Simulation summary

We ran PBEsol on ordered In0.25Ga0.25Al0.5Sb (P1) (P1 ordered phase, 50% dissimilar pairs) and found that its cell volume per atom is 30.4 A^3/atom.
When TlCl (Pm-3m) is measured, the volume is 29.68 Å³/atom (diffraction). We ran PBEsol on B1 TlCl and found that its cell volume per atom is 31.7 A^3/atom.
When Fe5Co2 (Fmmm) (+2.4% biaxial strain in the (001) plane) is calculated with EAM (force field), the cell volume per atom is 11.9 A^3/atom.
We ran r2SCAN on rhombohedral K2Sn2O3 and found that its lowest optical phonon frequency at Γ (imaginary shown as negative) is -46.12 cm-1.
When In3PSb2 (Cmmm) is calculated with PBE (remark: doubtful: the cell's symmetry or starting geometry may have kept it from a lower structure), the cell volume per atom is 26.7 A^3/atom.
When Mg3CdHg2Te6 (Pm) is calculated with SevenNet-l3i5 (machine-learned potential), the bulk modulus is 32 GPa.
Measurements on unstrained PtCoO2 (delafossite, R-3m) find a = 2.82, c = 17.8 Å. We ran PBEsol on delafossite PtCoO2 (+3% uniaxial deformation along [0001]) and found that its a is 2.782 Å, its lattice parameter c is 18.26 Å, its volumetric mass density is 11.64 g/cm³, its mean nearest-neighbour (NN) spacing is 1.931 Å, its smallest first-neighbour distance of platinum is 2.036 Å and its distance from Pt to its farthest first-shell neighbor is 2.036 Å.
When HfF2I2 (Cmmm) (external pressure of 1 GPa) is calculated with HSE06@PBE, the calculated E_gap is 2.67 eV.
We ran PBE on Cu3CdNiSe4 (P-43m) (remark: doubtful) and found that its mean density of states in a window of roughly ±0.2 eV centred on E_F is 0.773 states/eV per atom.
We ran PBEsol on a sheet of TaS2 and found that its a is 3.299 Å, its mean nearest-neighbour (NN) spacing is 2.462 Å and its vertical height h between the lowest and highest atoms is 3.120 Å.
We ran PBEsol on ordered In0.5Ga0.5P0.5Sb0.5 (Pmm2) and found that its bulk modulus is 58 GPa.
When Pb2MoWO8 (I-4) (-3% uniaxial strain along [110]) is calculated with PBEsol, the E_strain is 4.126 meV per atom and the uniaxial stress (+ tensile, − compressive) is -2.904 GPa.